DFT results

[MACE-MPA-0 (machine-learned potential)] Ni2GaZn in P6_3/mmc: elastic tensor component C44 = 30.29 GPa, polycrystalline Poisson's ratio ν (Hill average) = 0.337, longitudinal sound velocity v_l (polycrystalline) = 4.827 km s⁻¹, aggregate shear-wave velocity V_S = 2.396 km s⁻¹, θ_D from the mean sound velocity = 338.3 K
[MACE-MPA-0 (machine-learned potential)] cubic antiperovskite Sr3GeO in Pm-3m: atomic volume = 25.7 Å³ per atom [experimental value: Sr3GeO (Pnma): volume 25.73 Å³/atom (diffraction)]
[DD-r²SCANH] HfPbGe2O8 in P2/m, on the lattice of HfSnGe2O8: theoretical lowest direct bandgap = 3.367 eV
[BEEF-vdW] HfSnO4 in Cmmm, -2.25% biaxial strain in the (100) plane, other dimensions held: theoretical VBM–CBM gap = 2.54 eV
[DFT-PBEsol] Mg6TiNb2Pb3 in C2/m: atomic volume = 20.1 Å³ per atom
[MN12-SX] InS in R-3m: theoretical lowest direct bandgap = 1.220 eV [experimental value: InS (orthorhombic, Pnnm): smallest direct gap 2.58 eV (single crystal, 10 K, optical absorption)]
[DFT-r2SCAN] Fe2Co in Fd-3m, on the lattice of Fe2Pd: min. optical phonon freq. at Γ (imag. as negative) = -42.57 cm⁻¹
[PET-OMAD-S (machine-learned potential)] Ti2Zr3WC3 in P3m1: formation enthalpy = -0.56 eV/atom
[DFT-r2SCAN] MgNiTh2N4 in Pmm2, +1.5% shear strain between [001] and [100] (remark: without LO-TO splitting): highest-frequency Γ mode without LO–TO splitting = 602 cm⁻¹
[DFT (LDA)] Hf2ZrSSe5 in Cm (remark: doubtful: it includes the strain energy of another functional's geometry): mixing energy relative to Zr3SSe5 and Hf3SSe5 in the P31m structure = 0.306 meV per atom
[PBE0] Na2SrMgBi2 in P-4m2: theoretical VBM–CBM gap = 1.13 eV
[r²SCAN+D3(BJ)] Ga2S2Te in Cc: ε(0) = 10.3
[PET-OMAD-S (machine-learned potential)] Se in C2: atomic volume = 24.0 Å³ per atom [experimental value: Se (P21/c): volume 29.25 Å³/atom (150 K, diffraction)]
[PBEsol+SOC] LaMn2AlGaGe in P4mm: DOS within ~0.2 eV of E_F = 0.768 states/eV per atom, largest atomic spin magnetic moment = 0.945 μB, max. abs. orbital moment on a single atom = 0.018 μB
[PET-OMAD-S (machine-learned potential)] AlN, -2.25% biaxial strain in the (11-20) plane: strain energy = 12.88 meV per atom, average in-plane stress (σ_xx + σ_yy)/2 (tensile > 0) = -8.537 GPa
[DFT (LDA)] Y2Ir3Cu in R-3m: DOS within ~0.2 eV of E_F = 0.706 states/eV per atom
[RPA@r²SCAN] hcp Ba in P6_3/mmc, started as Cmcm (remark: doubtful: it includes the strain energy of another functional's geometry): ΔE vs. BCC = 14.92 meV per atom
[DFT-PBEsol] CdZn7S5Se3 in P3m1 (remark: without LO-TO splitting): highest-frequency Γ mode without LO–TO splitting = 332 cm⁻¹
[DFT-r2SCAN] TiMnRhGe in F-43m: theoretical lowest direct bandgap = 0.547 eV
[DFT-r2SCAN] ZrNi6Si4 in P-6m2: formation enthalpy = -0.67 eV/atom
[DFT-PBEsol] chalcopyrite AgTlSe2: atomic volume = 28.4 Å³ per atom [experimental value: AgTlSe2 (P-31m): volume 28.01 Å³/atom (diffraction)]
[HSE12] Co2NiGe2 in R3m, at 12 GPa: atomic volume = 10.9 Å³ per atom
[PET-MAD-S 1.6 (machine-learned potential)] FrCs3Br4Cl4 in Amm2: K_0 = 12 GPa
[r²SCAN+rVV10+SOC] WRh2Al in P4/mmm: atomic volume = 13.8 Å³ per atom